{"compound": "AgPbSn(110) surface", "space_group": "Fmmm", "system": "t_film = 9.9 Å", "method": "DFT-PBEsol", "work function [eV]": 4.12}
{"compound": "MoSi2Ti(100) surface", "space_group": "Pmn21", "system": "t_film = 5.9 Å", "method": "DFT-r2SCAN", "work function [eV]": 4.46}
{"compound": "tantalum diselenide (TaSe2)", "space_group": "P63/mmc", "system": "2D sheet, number of layers: 1", "experimental value": "TaSe2 (P63/mmc): work function 5.5 eV (film, 4 layers, in-situ ultraviolet photoemission)", "method": "r2SCAN+D3(BJ)-ATM+SOC", "work function [eV]": 5.47}
{"compound": "PtTe", "space_group": "R-3m", "system": "2D sheet, number of layers: 1", "method": "PBE+SOC", "work function [eV]": 4.53}
{"compound": "hcp Ag", "space_group": "P63/mmc", "system": "(0001) surface, 4.7 Å film", "experimental value": "Ag (Fm-3m): work function 4.6 eV (electrode layer, UPS)", "method": "DFT-PBEsol", "remark": "doubtful: the k-mesh, or the interpolation on it, may be too coarse", "work function [eV]": 4.79}
{"compound": "KSnAs", "system": "(10-10) film, about 7 Å thick, with Bi for the outermost As", "method": "DFT-PBEsol", "work function [eV]": 3.20}
{"compound": "manganese aluminum germanide (MnAlGe)", "system": "slab cut parallel to the (100) plane, approximately 10 Å thick, with Na on the outermost Mn sites", "method": "PBE+rVV10L", "work function [eV]": 2.35}
{"compound": "GeSSe", "space_group": "P3m1", "system": "2D sheet, 2L", "method": "PBE+D3", "remark": "doubtful", "work function [eV]": 5.92}
{"compound": "cupric oxide (CuO)", "space_group": "P42/mmc", "system": "(101)-oriented surface, t_film = 7.7 Å", "experimental value": "CuO (C2/c): work function 5.34 eV (photoelectric threshold of semiconductor, surface possibly not fully clean)", "method": "DFT-PBE", "work function [eV]": 5.39}
{"compound": "MgAl", "space_group": "R-3m", "system": "(10-10) surface, 9.6 Å film", "method": "DFT-PBE", "work function [eV]": 3.69}
{"compound": "CuFe", "space_group": "R-3m", "system": "(11-20) surface, 8.7 Å film", "method": "DFT-PBE", "work function [eV]": 4.00}
{"compound": "rocksalt zirconium nitride(001) surface", "system": "t_film = 20.5 Å", "experimental value": "ZrN (Fm-3m): work function 3.9 eV", "method": "DFT-PBEsol", "work function [eV]": 2.31}